MAX-phase Mn2GaC by DFT (r2SCAN) -> volume 11.3 Å³/atom
Ga2 Pd6 Sc1 (C2/m, #12) by DFT (r2SCAN) -> volume 15.3 Å³/atom
F5 In1 Zr1 (C2/c, #15) by DFT (r2SCAN) -> volume 18.4 Å³/atom
Bi1 Cl8 Pb2 Rb1 (P2/m, #10) by r2SCAN+rVV10 -> volume 32.3 Å³/atom
Tl4VCl7 (C2/m) by r2SCAN+U+rVV10 -> volume 28.5 Å³/atom
C2 Ca1 Cr1 Fe1 (I-4m2, #119) by DFT (r2SCAN) -> volume 12.5 Å³/atom
Fr1 O6 Te1 V1 (Imma, #74) by DFT (r2SCAN) -> volume 14.1 Å³/atom
Al2 Ga1 Sb3 (Cc, #9) by r2SCAN+rVV10 -> volume 28.9 Å³/atom
Ir2 O7 Sr2 (Fd-3m, #227) by DFT (r2SCAN) -> volume 12.9 Å³/atom
Ge3 Se2 Te1 Y6 (C2/m, #12) by r2SCAN+rVV10 -> volume 25.7 Å³/atom
Y4Ni3MnO12 (P-1) by r2SCAN+U -> volume 10.7 Å³/atom
Au1 Ca2 Ge1 Si2 (Fmmm, #69) by DFT (r2SCAN) -> volume 21.6 Å³/atom
Nb6 Sc1 Sn5 (R-3m, #166) by DFT (r2SCAN) -> volume 20.6 Å³/atom
Ge1 La1 N1 Rh1 (P4/nmm, #129) by DFT (r2SCAN) -> volume 17.3 Å³/atom
Ce2 Ru2 Sn1 (Cmmm, #65) by DFT (r2SCAN) -> volume 22.0 Å³/atom
As2 Li1 Na1 Sn1 (C2/m, #12) by r2SCAN+rVV10 -> volume 24.7 Å³/atom
As4 Ni3 Pd1 Ti2 Zr1 (Pm, #6) by DFT (r2SCAN) -> volume 15.7 Å³/atom
LaY2Pd (Cmcm) by DFT (r2SCAN) -> volume 29.8 Å³/atom
Cu3 Pt4 Rh2 (C2/m, #12) by DFT (r2SCAN) -> volume 13.8 Å³/atom
Cd1 Cu1 O6 Se2 (P2_1/c, #14) by r2SCAN+U -> volume 14.3 Å³/atom [observed: volume = 14.13 Å³/atom (293 K, diffraction)]
Hf1 P1 Si1 (P4/nmm, #129) by DFT (r2SCAN) -> volume 16.7 Å³/atom
Ge2 La2 Sc1 (P4/mbm, #127) by DFT (r2SCAN) -> volume 26.2 Å³/atom
V3Sn (Cmcm) by DFT (r2SCAN) -> volume 15.5 Å³/atom [observed: V3Sn (Pm-3n): volume = 15.35 Å³/atom (diffraction)]
Pd2PtAgB (P4/mmm) by DFT (r2SCAN) -> volume 14.5 Å³/atom